Simulation summary

[MACE-MPA-0+D3(BJ) (machine-learned potential)] orthorhombic BeCd2HgS4 (space group Pmm2, no. 25): formation energy from the elements = -0.6 eV per atom
[PBEsol] trigonal W4MoCAs4 (space group P3m1, no. 156): formation energy from the elements = 0.1 eV per atom
[PBEsol] tetragonal TaWC2 (space group P4/mmm, no. 123): formation energy from the elements = -0.2 eV per atom
[PBEsol] tetragonal TiVO4 (space group I-4m2, no. 119): formation energy from the elements = -2.8 eV per atom
[AM05] PtCoGeSi (space group P21/m): formation energy from the elements = -0.6 eV per atom
[PBEsol] orthorhombic Ag3Ti5 (space group Amm2, no. 38): formation energy from the elements = 0.0 eV per atom
[MACE-MPA-0 (machine-learned potential)] orthorhombic HfMoGe2 (space group Immm, no. 71): formation energy from the elements = -0.2 eV per atom
[PBE] orthorhombic LiTaO3 (space group Pnma, no. 62) (remark: doubtful: it includes the strain energy of another functional's geometry): formation energy from the elements = -2.6 eV per atom; vs measured: LiTaO3 (hexagonal, R3c): formation enthalpy -1419.2 kJ/mol (298 K)
[PBE+D3(BJ)] tetragonal HgPbTe2 (space group P-4m2, no. 115) (remark: doubtful: it includes the strain energy of another functional's geometry): formation energy from the elements = 0.0 eV per atom
[PBEsol] monoclinic CrTiCO (space group Cm, no. 8): formation energy from the elements = -1.3 eV per atom
[PBE] InScO3 (space group C2/m) (remark: doubtful: it includes the strain energy of another functional's geometry): formation energy from the elements = -2.5 eV per atom
[PBE] orthorhombic PbTiO3 (space group Amm2, no. 38): formation energy from the elements = -2.3 eV per atom; vs measured: PbTiO3 (P4mm): formation enthalpy -1191 kJ/mol (single crystal, 298 K, Knudsen effusion mass spectrometry with DSC heat capacities)
[PBE] BaPd2As2 (space group P4/mmm) (remark: doubtful: it includes the strain energy of another functional's geometry): formation energy from the elements = -0.8 eV per atom
[PBE] orthorhombic CoCuSi2 (space group Pmn21, no. 31) (remark: doubtful: it includes the strain energy of another functional's geometry): formation energy from the elements = -0.2 eV per atom
[optB88-vdW] trigonal Co2RhPt (space group P3m1, no. 156) (remark: doubtful: it includes the strain energy of another functional's geometry): formation energy from the elements = 0.1 eV per atom
[PBE] tetragonal ScLuAl2O6 (space group I-42m, no. 121) (remark: doubtful: it includes the strain energy of another functional's geometry): formation energy from the elements = -3.1 eV per atom
[PBE] tetragonal BaMoO2S (space group P4/mmm, no. 123) (remark: doubtful: it includes the strain energy of another functional's geometry): formation energy from the elements = -1.8 eV per atom
[PET-OMat-S (machine-learned potential)] Mo3Se2S4, sheet: formation energy from the elements = -0.8 eV per atom
[AM05] tetragonal ordered Sc0.5Al0.5N (space group P4/mmm, no. 123): formation energy from the elements = -1.6 eV per atom
[PBE+D3] tetragonal KNa2BN2 (space group I4/mmm, no. 139) (remark: doubtful: it includes the strain energy of another functional's geometry): formation energy from the elements = -0.6 eV per atom
[PBEsol] orthorhombic BaMgTi2O6 (space group Pmm2, no. 25) (remark: doubtful: it includes the strain energy of another functional's geometry): formation energy from the elements = -3.0 eV per atom
[PET-OMat-S (machine-learned potential)] monoclinic ordered NiGe0.25Si0.75 (space group Pm, no. 6): formation energy from the elements = -0.4 eV per atom
[PBE] tetragonal CsKSnN2 (space group P-4m2, no. 115) (remark: doubtful: it includes the strain energy of another functional's geometry): formation energy from the elements = 0.8 eV per atom
[revTPSS] AuSn (space group P3m1) (remark: doubtful: it includes the strain energy of another functional's geometry): formation energy from the elements = 0.0 eV per atom; vs measured: AuSn (P63/mmc): formation enthalpy -30.5 kJ/mol (at 273 K, by metal solution calorimetry)
[PBE] rhombohedral ordered In0.5Ga2.5P2 (space group R3m, no. 160): formation energy from the elements = -0.3 eV per atom
[r²SCAN] orthorhombic ZrGeO4 (space group Cmmm, no. 65) (remark: doubtful: it includes the strain energy of another functional's geometry): formation energy from the elements = -2.7 eV per atom
[LDA] WReS2Se2 (space group P-6m2) (remark: doubtful: it includes the strain energy of another functional's geometry): formation energy from the elements = -0.5 eV per atom
[PBE] Ge11C (space group Cm) (remark: doubtful: it includes the strain energy of another functional's geometry): formation energy from the elements = 0.2 eV per atom
[PET-MAD-S 1.6 (machine-learned potential)] SnSi3C2Ge2 (space group Pmm2) (remark: doubtful: it relaxed to a cell whose proportions differ from the given one's by over 8%): formation energy from the elements = 0.4 eV per atom
[PBEsol] cubic CsPbCl3 (space group Pm-3m, no. 221): formation energy from the elements = -1.6 eV per atom
[MACE-MPA-0 (machine-learned potential)] zeta-Nb4C3: formation energy from the elements = -0.5 eV per atom
[PBE] orthorhombic ordered Hf0.5Ti0.5Si (space group Pmmn, no. 59): formation energy from the elements = -0.5 eV per atom